According to DFT-PBE, PbSnCl4 (Pmn21) has a volume of 28.8 Å³ per atom.
At the DFT-PBE level, Cd4TeSe3 (P-43m) shows a volume of 31.1 Å³ per atom.
At the DFT-PBEsol level, CoRuSi4 (P4/mmm) shows a volume of 13.6 Å³ per atom.
At the DFT-PBE level, Li3AgCl3Br (I4mm) shows a volume of 20.4 Å³ per atom.
At the DFT-PBEsol level, HfVO4 (P21) shows a volume of 10.1 Å³ per atom.
According to DFT-PBEsol, ScGaAlN3 (Imm2) has a volume of 9.7 Å³ per atom.
According to SevenNet-0 (machine-learned potential), Zr2SnSiO8 (I-4m2) has a volume of 12.5 Å³ per atom.
According to DFT-PBEsol, ZnO has a volume of 11.8 Å³ per atom. In the lab, it shows a volume of 11.90 Å³/atom (293 K, diffraction).
At the DFT-PBEsol level, PdNiSi4 (R-3m) shows a volume of 14.5 Å³ per atom.
According to GFN1-xTB (tight binding), WZ InP has a volume of 26.7 Å³ per atom. Measurements on InP (F-43m) find a volume of 25.03 Å³/atom (diffraction).
At the DFT-PBEsol level, Sc2AlGa3 (R-3m) shows a volume of 17.0 Å³ per atom.
At the DFT-PBE level, GeSi2N4 (P21/m) shows a volume of 11.3 Å³ per atom.
At the DFT-PBE level, HgZnSe2 (P3m1) shows a volume of 27.0 Å³ per atom.
According to DFT-PBEsol, K4NaCl5 (Immm) has a volume of 28.8 Å³ per atom.
At the PET-OMAD-S (machine-learned potential) level, Bi2O2Se (I4/mmm) shows a volume of 18.2 Å³ per atom. When Bi2O2Se (I4/mmm) is measured, the volume is 18.49 Å³/atom (diffraction).
According to MEAM (force field), hcp Y (P63/mmc) has a volume of 33.2 Å³ per atom. Experimentally, it has a volume of 33.79 Å³/atom (diffraction).
According to PET-OMat-S (machine-learned potential), alpha-Ga2O3 has a volume of 10.1 Å³ per atom. When Ga2O3 (C2/m) is measured, the volume is 10.44 Å³/atom (273 K, diffraction).
At the DFT (r2SCAN) level, rock-salt InN shows a volume of 12.7 Å³ per atom. When InN (P63mc) is measured, the volume is 15.39 Å³/atom (diffraction).
According to DFT (r2SCAN), Al4BP5 (Cm) has a volume of 18.6 Å³ per atom.
According to DFT (r2SCAN), NaBiO3 (R-3c) has a volume of 13.2 Å³ per atom. Measurements on NaBiO3 (R-3) find a volume of 14.31 Å³/atom (diffraction).
At the DFT (r2SCAN) level, SnGe2SiO8 (P-1) shows a volume of 9.6 Å³ per atom.
According to PET-OMat-S (machine-learned potential), alpha-cristobalite SiO2 has a volume of 15.3 Å³ per atom. Experiment gives it a volume of 14.40 Å³/atom (338 K, diffraction).
At the DFT (LDA) level, AlIn5Ga2Te3Se5 (Pm) shows a volume of 28.9 Å³ per atom.
At the PET-OMat-S (machine-learned potential) level, ZrSSe (Imma) shows a volume of 25.2 Å³ per atom.
According to CHGNet 0.3.0+D3(BJ) (machine-learned potential), CdCl2-type NiCl2 has a volume of 18.2 Å³ per atom. As measured, NiCl2 (R-3m) has a volume of 20.31 Å³/atom (diffraction).
At the DFT-PBE level, CsRb2Ga9 (I-4m2) shows a volume of 26.7 Å³ per atom.
According to DFT (r2SCAN), rock-salt HfN has a volume of 11.6 Å³ per atom. Experimentally, it has a volume of 11.53 Å³/atom (diffraction).
At the PET-OMAD-S (machine-learned potential) level, vacancy-ordered double perovskite Rb2PdCl6 shows a volume of 26.7 Å³ per atom. Experiment gives Rb2PdCl6 (Fm-3m) a volume of 27.69 Å³/atom (diffraction).
According to DFT (r2SCAN), TiPtSi2 (Pmc21) has a volume of 14.7 Å³ per atom.
At the DFT-PBE level, GaInSb2 (P3m1) shows a volume of 33.3 Å³ per atom.
According to r2SCAN+rVV10, Ga3SeS2 (C2/m) has a volume of 22.6 Å³ per atom.
At the DFT (r2SCAN) level, Na3BSe3 (C2/c) shows a volume of 23.3 Å³ per atom.